{"compound": "KBaFe2O4", "space_group": "I-4", "method": "DFT-r2SCAN", "calculated band gap [eV]": 0.93}
{"compound": "SnCaSe2", "space_group": "R-3m", "method": "DFT-r2SCAN", "volume [Å³ per atom]": 27.2}
{"compound": "InPt2K2", "space_group": "Immm", "method": "DFT-r2SCAN", "formation energy [eV per atom]": -0.35}
{"compound": "MnKCl3", "space_group": "I4/mcm", "method": "r2SCAN+U+rVV10", "density [g/cm³]": 2.72, "energy above competing phases [meV/atom]": 12, "measured": "MnKCl3 (tetragonal perovskite): density = 2.67 g/cm³ (flotation in toluene)"}
{"compound": "RbBiGeS4", "space_group": "P21/c", "method": "r2SCAN+rVV10", "volume [Å³ per atom]": 26.9, "measured": "volume = 27.41 Å³/atom (153 K, diffraction)"}
{"compound": "hexagonal YAlO3", "space_group": "P63/mmc", "method": "optB86b-vdW", "volume [Å³ per atom]": 11.8, "measured": "volume = 12.34 Å³/atom (diffraction)"}
{"compound": "CrFeO3", "space_group": "R-3", "method": "r2SCAN+U", "largest atomic moment [μB]": 3.90, "magnetisation [T]": 0.47, "lead of parallel spins over the best other order [meV per magnetic atom]": -143}
{"compound": "UN", "space_group": "Fm-3m", "system": "NSP calculation", "method": "DFT-r2SCAN", "density [g/cm³]": 14.73, "cohesive energy [eV/atom]": 6.48, "states at Fermi level [per eV per atom]": 3.166, "measured": "UN (Fm-3m): cohesive energy = 6.664 eV per atom (heats of formation); UN (NaCl type, Fm-3m): density = 14.4 g/cm³ (theoretical density)"}
{"compound": "RbCr5Te2Se6", "space_group": "C2/m", "method": "DFT-r2SCAN", "net magnetic moment [μB per atom]": 1.07}
{"compound": "Ga2Ca", "space_group": "P63/mmc", "method": "DFT-r2SCAN", "shear modulus [GPa]": 48.2, "Young's modulus [GPa]": 112}
{"compound": "Ti2SI2", "space_group": "P-3m1", "system": "NSP calculation", "method": "rev-vdW-DF2", "calculated band gap [eV]": 0.00}
{"compound": "cubic elpasolite LuNaRb2F6", "method": "DFT-HSE06", "calculated least direct gap [eV]": 8.50, "density [g/cm³]": 4.61, "energy above competing phases [meV/atom]": -18}